Simulation summary

| Crystal | Symmetry | Case | measured | Theory | Remark | Volume [Å³ per atom] |
|---|---|---|---|---|---|---|
| NaLiB2O4 | C2 | - | - | MACE-MPA-0 (machine-learned potential) | - | 8 |
| cubic MoAg intermetallic | Pm-3m | - | - | PET-OMat-S (machine-learned potential) | - | 17 |
| rhombohedral sodium barium bismuth oxide NaBa3BiO6 | R-3c | ε_[1-100] = +2%, uniaxial | - | MACE-MPA-0 (machine-learned potential) | - | 18 |
| Co2PBr | P-6m2 | -1.5% biaxial strain in the (0001) plane | - | MACE-MPA-0 (machine-learned potential) | - | 15 |
| cubic ordered Rb0.5K0.5Au | Fm-3m | pressure: 4 GPa | - | optB88-vdW | - | 27 |
| orthorhombic ZrSi2O6 | C222 | (001) biaxial strain, ε = +1.2% | - | SevenNet-0 (machine-learned potential) | - | 18 |
| WTiO4 | Pmmm | -1.5% biaxial strain in the (100) plane | - | r2SCAN | - | 11 |
| trigonal zirconium tantalum tungsten nitride ZrTaW4N6 | P3m1 | (0001) biaxial strain, ε = +1% | - | PBEsol | - | 10 |
| hexagonal niobium aluminum carbide Nb3AlC2 | P63/mmc | (0001) biaxial strain, ε = -2% | - | r2SCAN | - | 13 |
| SnSi4C5 | R3m | - | - | PBEsol | - | 11 |
| trigonal magnesium zinc cobalt oxide MgZn4CoO6 | P3m1 | - | - | MACE-MPA-0 (machine-learned potential) | not the ground state | 12 |
| GeSb2Te4 | R-3m | -0.75% uniaxial strain along [1-100] | - | PBEsol | - | 29 |
| LaFePtGe2 | I-4m2 | -1.5% biaxial strain in the (001) plane | - | PBE | - | 19 |
| rhombohedral ordered Mg0.5Zn0.5O | R-3m | - | - | CHGNet 0.3.0 (machine-learned potential) | - | 10 |
| chalcopyrite CuInS2 | I-42d | - | volume 21.20 Å³/atom (diffraction) | MACE-MPA-0 (machine-learned potential) | - | 22 |
| cubic TiMo intermetallic | Pm-3m | - | - | PBEsol | - | 15 |